We ran r2SCAN meta-GGA on a Ga atom occupying a Zn lattice site (site 2 of 2) in TaPt$_{4}$Zn$_{3}$ [#123] (8.33% Ga) (remark: doubtful: the k-mesh, or the interpolation on it, may be too coarse) and found that its unit cell dimension a is 2.840 Å and its c-axis lattice parameter is 14.59 Å.
We ran GGA-PBEsol on Ti substituting for Ge in MnCo2Ge [Fm-3m] (1 in 8) and found that its unit cell dimension a is 5.667 Å, its average of the 8 shortest interatomic distances from the doping site is 2.456 Å and its relative change in mean atomic volume is 0.732 %.
We ran r2SCAN meta-GGA on an As atom occupying a Ge lattice site (5-fold site) in CaPdPtGe$_{2}$ [#67] (1 in 12) and found that its unit cell dimension a is 6.088 Å, its cell length b is 6.100 Å, its c-axis lattice parameter is 10.12 Å, its average of the 5 shortest interatomic distances from the doping site is 2.546 Å and its relative change in mean atomic volume is -0.016 %.
We ran r2SCAN+D3(BJ) on Cl substituting for S (site 2 of 4) in TaNbW2S8 [P-6m2] (1 in 24) and found that its unit cell dimension a is 3.246 Å, its c-axis lattice parameter is 24.33 Å, its average of the 3 shortest interatomic distances from the doping site is 2.509 Å and its relative change in mean atomic volume is -0.829 %.
When CaZrMn4Si4 [P4/mmm] is calculated with r2SCAN meta-GGA, the unit cell dimension a is 3.819 Å and the c-axis lattice parameter is 10.52 Å.
When pyrochlore Lu2Ti2O7 [Fd-3m] is calculated with r2SCAN meta-GGA, the unit cell dimension a is 9.999 Å. Measurements on Lu2Ti2O7 (Fd-3m) find a = 10.026 Å (X-ray diffraction).
When Ta$_{2}$NbWC$_{2}$ [#156] is calculated with r2SCAN meta-GGA, the unit cell dimension a is 3.102 Å and the c-axis lattice parameter is 9.725 Å.
We ran GGA-PBEsol on a (001) thin film of Fe$_{2}$Pd$_{8}$Au (about 12 Å thick (on the ordered crystal's own axes)) and found that its unit cell dimension a is 3.880 Å, its cell length b is 13.80 Å, its mean nearest-neighbour distance is 2.601 Å and its distance between the outermost atomic planes is 11.19 Å.
We ran r2SCAN meta-GGA on Hf substituting for Y (18-fold site) in YPd3AuB [P6/mmm] (1 in 6) and found that its unit cell dimension a is 5.438 Å, its c-axis lattice parameter is 7.587 Å, its average of the 18 shortest interatomic distances from the doping site is 3.079 Å and its relative change in mean atomic volume is -0.718 %.
We ran r2SCAN meta-GGA on a Cd atom occupying a Mg lattice site (site 1 of 2) in Mg$_{3}$Pt$_{12}$Ge [#123] (1 in 6) and found that its unit cell dimension a is 3.938 Å, its c-axis lattice parameter is 15.75 Å, its average of the 12 shortest interatomic distances from the doping site is 2.808 Å and its relative change in mean atomic volume is 0.785 %.
We ran GGA-PBEsol on a Pd atom occupying a Cu lattice site (next to 8 Au and 4 Zn) in Au$_{4}$Cu$_{3}$Zn [#12] (1 in 12) and found that its unit cell dimension a is 5.619 Å, its cell length b is 5.624 Å, its c-axis lattice parameter is 7.898 Å, its average of the 12 shortest interatomic distances from the doping site is 2.775 Å and its relative change in mean atomic volume is 0.784 %.
When a Mo atom occupying a Ta lattice site in Ta$_{2}$GaC MAX phase (1 in 16) is calculated with r2SCAN meta-GGA, the unit cell dimension a is 3.110 Å, the c-axis lattice parameter is 13.49 Å, the average of the 3 shortest interatomic distances from the doping site is 2.163 Å and the relative change in mean atomic volume is -0.314 %.
When a Fe atom occupying a Ru lattice site in WMoRuIr [#47] (1 in 8) is calculated with r2SCAN meta-GGA, the unit cell dimension a is 3.863 Å, the cell length b is 3.894 Å, the c-axis lattice parameter is 3.904 Å, the average of the 12 shortest interatomic distances from the doping site is 2.744 Å and the relative change in mean atomic volume is -0.322 %.
When P substituting for S (site 1 of 7) in In8SeS7 [Pm] (1 in 14) is calculated with r2SCAN meta-GGA, the unit cell dimension a is 4.626 Å, the cell length b is 4.003 Å, the c-axis lattice parameter is 21.51 Å, the average of the 3 shortest interatomic distances from the doping site is 2.565 Å and the relative change in mean atomic volume is -1.254 %.
When an Al atom occupying a Mn lattice site (site 2 of 2) in α-MnMoO$_{4}$ (12.5% Al) is calculated with r2SCAN meta-GGA (remark: not the ground state), the unit cell dimension a is 10.33 Å, the cell length b is 9.414 Å, the c-axis lattice parameter is 7.110 Å, the average of the 6 shortest interatomic distances from the doping site is 1.929 Å and the relative change in mean atomic volume is -2.664 %.
When a Co atom occupying a Ni lattice site (4-fold site) in Y$_{2}$IrNi$_{3}$Ga$_{4}$ [#21] (1 in 9) is calculated with GGA-PBEsol, the unit cell dimension a is 5.736 Å, the cell length b is 5.746 Å, the c-axis lattice parameter is 9.765 Å, the average of the 4 shortest interatomic distances from the doping site is 2.408 Å and the relative change in mean atomic volume is 0.144 %.
When a (001) thin film of RhPt$_{2}$ (about 12 Å thick) is calculated with GGA-PBEsol, the unit cell dimension a is 3.870 Å, the cell length b is 3.870 Å, the mean nearest-neighbour distance is 2.705 Å and the distance between the outermost atomic planes is 9.633 Å.
When a Hf atom occupying a Zr lattice site (site 3 of 3) in Zr$_{5}$Ru [#123] (1 in 20) is calculated with r2SCAN meta-GGA, the unit cell dimension a is 3.261 Å, the c-axis lattice parameter is 11.97 Å, the average of the 12 shortest interatomic distances from the doping site is 3.195 Å and the relative change in mean atomic volume is -0.158 %.
When Sr$_{2}$Cu$_{3}$Al$_{6}$ [#157] is calculated with r2SCAN meta-GGA, the unit cell dimension a is 7.782 Å and the c-axis lattice parameter is 4.178 Å.
When PdCoGe [#129] is calculated with r2SCAN meta-GGA, the unit cell dimension a is 3.593 Å, the c-axis lattice parameter is 6.300 Å, the ρ is 9.718 g cm⁻³, the mean nearest-neighbour distance is 2.400 Å and the average nearest-neighbor distance around Co (CN = 8) is 2.453 Å.
We ran r2SCAN meta-GGA on CrHfAs$_{2}$ [#164] and found that its unit cell dimension a is 3.708 Å and its c-axis lattice parameter is 6.211 Å.
When ZrCo3Si2 [C2/m] is calculated with r2SCAN meta-GGA, the unit cell dimension a is 14.75 Å, the cell length b is 3.647 Å and the c-axis lattice parameter is 8.942 Å.
When a Ta atom occupying a Ni lattice site in Ni$_{3}$C [#167] (4.17% Ta) is calculated with r2SCAN meta-GGA, the unit cell dimension a is 4.591 Å, the c-axis lattice parameter is 12.91 Å, the average of the 2 shortest interatomic distances from the doping site is 2.101 Å and the relative change in mean atomic volume is 2.540 %.
We ran r2SCAN meta-GGA on a Hg atom occupying an Au lattice site (site 1 of 2) in La$_{2}$Au$_{3}$Ag [#69] (1 in 18) and found that its unit cell dimension a is 7.425 Å, its cell length b is 9.526 Å, its c-axis lattice parameter is 16.56 Å, its average of the 3 shortest interatomic distances from the doping site is 2.767 Å and its relative change in mean atomic volume is 0.230 %.
We ran HSE06 hybrid DFT on V substituting for Nb in fergusonite YNbO4 [C2/c] (1 in 4) and found that its unit cell dimension a is 7.248 Å, its cell length b is 11.04 Å, its c-axis lattice parameter is 5.132 Å, its average of the 4 shortest interatomic distances from the doping site is 1.719 Å and its relative change in mean atomic volume is -0.034 %.
We ran r2SCAN+rVV10 on a Mo atom occupying a W lattice site (site 4 of 4) in ordered WS$_{0.5}$Se$_{1.5}$ [#156] (1 in 12) and found that its unit cell dimension a is 3.266 Å, its c-axis lattice parameter is 25.95 Å, its average of the 6 shortest interatomic distances from the doping site is 2.523 Å and its relative change in mean atomic volume is -0.032 %.
When a Bi atom occupying a Sn lattice site in MnSn$_{2}$SbO$_{8}$ [#65] (1 in 4) is calculated with r2SCAN meta-GGA, the unit cell dimension a is 6.612 Å, the cell length b is 6.770 Å, the c-axis lattice parameter is 6.393 Å, the average of the 6 shortest interatomic distances from the doping site is 2.245 Å and the relative change in mean atomic volume is 3.900 %.
We ran r2SCAN meta-GGA on a Sn atom occupying a Pt lattice site in L12 TiPt$_{3}$ (1 in 24) and found that its unit cell dimension a is 3.937 Å, its average of the 12 shortest interatomic distances from the doping site is 2.832 Å and its relative change in mean atomic volume is 1.222 %.
We ran r2SCAN meta-GGA on LiNbO3-type ZnTiO3 [R3c] and found that its unit cell dimension a is 5.093 Å and its c-axis lattice parameter is 13.75 Å. Experimentally, it has a = 5.095, c = 13.718 Å (powder X-ray diffraction).
We ran r2SCAN+D3(BJ) on a Cl atom occupying a Se lattice site (site 3 of 4) in ordered In$_{0.25}$Ga$_{0.75}$Se [#44] (1 in 16) and found that its unit cell dimension a is 3.817 Å, its cell length b is 32.58 Å, its c-axis lattice parameter is 6.595 Å, its average of the 3 shortest interatomic distances from the doping site is 2.672 Å and its relative change in mean atomic volume is -0.190 %.
When Ti$_{2}$RhSi$_{2}$ [#127] is calculated with r2SCAN meta-GGA, the unit cell dimension a is 6.108 Å, the c-axis lattice parameter is 3.892 Å, the ρ is 5.828 g cm⁻³, the mean nearest-neighbour distance is 2.457 Å and the minimum atomic pair distance r$_{min}$ is 2.366 Å.
We ran r2SCAN meta-GGA on TiTaPtAl3 [Amm2] and found that its unit cell dimension a is 3.884 Å, its cell length b is 3.875 Å and its c-axis lattice parameter is 12.43 Å.